DFT results

[DFT-HSE06] AgCrP₂Se₆, nanosheet, uniaxial strain εyy = +2.4%, y in-plane and ⊥ shortest lattice vector: calculated energy gap = 1.79 eV
[DFT-PBEsol] orthorhombic Zr₄O₇Te (Pmm2), [010] axis strained by +2.4%, remaining dimensions unchanged (remark: doubtful: the gap is so narrow that the bands may be crossed or inverted): calculated energy gap = 0.08 eV
[DFT-PBEsol] orthorhombic TaNbAsP (Imm2), biaxially strained by -0.75% in the (001) plane: calculated energy gap = 0.00 eV
[revPBE] orthorhombic LaCu₄Ni (Cmmm), biaxially strained by -1% in the (001) plane: calculated energy gap = 0.00 eV
[DFT-PBEsol] monoclinic KO₃Cl: calculated energy gap = 5.43 eV [lab value: band gap = 8.0 eV (reflection and photoemission yield spectra)]
[DFT-PBEsol] GeSi6C7 (R3m), on the lattice of SnSi6C7: calculated energy gap = 1.62 eV
[HSE06@PBE] monoclinic ordered Ge₀.₅Sn₂.₅N₄ (Pm), [001], [010] shear strain component = +4.5%: calculated energy gap = 1.16 eV
[GW (G0W0@LDA)] tetragonal KMgP (P4/nmm): calculated energy gap = 2.61 eV
[revTPSS] tetragonal niobium monophosphide (I4₁md), +0.8% strain applied along the [110] axis: calculated energy gap = 0.00 eV [lab value: unstrained NbP (I41md): band gap = 0 eV (a metal, no gap)]
[DFT-PBEsol] fluorite-type nickel disilicide, biaxially strained by -2.4% in the (110) plane: calculated energy gap = 0.00 eV
[DFT-r2SCAN] cubic Co₂FeCd (Fm3̄m): calculated energy gap = 0.00 eV
[HSE06@PBE] trigonal ordered Cd₀.₅Zn₀.₅S (P3m1): calculated energy gap = 2.27 eV
[AM05] orthorhombic Ti₂NbVS₈ (Pmmm), [010], [100] shear strain component = +3%: calculated energy gap = 0.00 eV
[LAK] hexagonal WAsBr (P6̄m2): calculated energy gap = 0.00 eV
[SCAN] ScTaO4 (Cmmm): calculated energy gap = 2.96 eV
[DFT-PBE] orthorhombic MnSiO₄ (Cmmm), biaxially strained by +1% in the (001) plane: calculated energy gap = 0.51 eV
[DFT-PBE] tetragonal Y₂GaInN₄ (I4̄m2): calculated energy gap = 1.39 eV
[PBE+D3(BJ)] cubic strontium difluoride (Fm3̄m), biaxially strained by -1.2% in the (110) plane: calculated energy gap = 6.83 eV
[mBJ] monoclinic ordered CdS₀.₅Se₀.₅ (Cm), Cm ordering, 50% unlike pairs: calculated energy gap = 2.23 eV
[HSE03] diantimony tritelluride, nanosheet, strained +6% along both in-plane axes: calculated energy gap = 0.38 eV
[DFT-PBEsol] BaPbTi2O6 (Fm-3m), at 16 GPa: calculated energy gap = 1.80 eV
[DFT-PBE] orthorhombic hafnium germanate (Pmn2₁): calculated energy gap = 2.17 eV
[DFT-HSE06] rhombohedral Lu₄Ti₃O₁₂ (R3̄), in the La₄Ti₃O₁₂ lattice: calculated energy gap = 3.69 eV
[DFT (LDA)] WS2, sheet: calculated energy gap = 1.99 eV